Experiment gives GaN (P63mc) at ambient pressure a volume of 11.52 Å³/atom (diffraction).
Task: estimate the rVV10 result for gallium nitride (P6$_{3}$/mmc) (P = 3 GPa).
Answer: mean atomic volume 14.7 Å^3/atom

Q: What does PBE give for Al3PAsSb (Imm2) (on the lattice of Ga3PAsSb)?
A: The bulk modulus is 64 GPa.